Simulation summary

| compound | symmetry | system | experiment | theory | result |
|---|---|---|---|---|---|
| TiO2 | P42/nmc, no. 137 | at 8 GPa | TiO2 (α) at ambient pressure: density 4.14 g/cm³ | DFT (PBEsol) | lattice constant a 3.340 Å; lattice constant c 4.978 Å; density 4.777 g/cm³; mean distance to the nearest neighbour 1.889 Å; mean distance from the Ti site to its 8 nearest neighbours 2.103 Å |
| Ca2ScNbO6 | P4/mmm, no. 123 | - | - | DFT (PBEsol) | density 4.105 g/cm³; mean distance to the nearest neighbour 2.096 Å; lattice constant a 3.980 Å; lattice constant c 8.018 Å; mean distance from the Ca site to its 12 nearest neighbours 2.837 Å |
| In2Ga3As5 | R3m, no. 160 | +1.5% biaxial strain in the (0001) plane | - | DFT (PBEsol) | volume 25.4 Å³/atom |
| K2PdC2 | P-3m1, no. 164 | -0.75% biaxial strain in the (10-10) plane | unstrained K2PdC2 (P-3m1): smallest direct gap 2.55 eV (powder, diffuse reflectance) | DFT (r2SCAN) | theoretical smallest direct gap 1.525 eV |
| Ga3Al2Sb5 | R3m, no. 160 | +3% uniaxial strain along [11-20], other dimensions held | Al0.4Ga0.6Sb (alloy, F-43m): band gap 1.16 eV (300 K, cast ingot, p-type 8.6e17 to 2.8e18 cm-3, optical) | DFT (r2SCAN) | theoretical smallest direct gap 0.163 eV |
| Ba3WS6 | Fm-3m | at 4.5 GPa | - | DFT (PBE) | volume 27.1 Å³/atom |
| Cd4TeSSe2 | P3m1, no. 156 | -3% biaxial strain in the (0001) plane | - | Stillinger-Weber (force field) | energy relative to the unstrained cell 17.31 meV/atom; mean in-plane stress, positive in tension -3.446 GPa |
| TiS2 | - | sheet | - | hybrid DFT (HSE06) | electron affinity 5.44 eV |